YInO3 (Pnma), -1.5% biaxial strain in the (001) plane by HSE -> volume 13 Å³/atom; vs measured: unstrained YInO3 (P63cm): volume 13.86 Å³/atom (diffraction)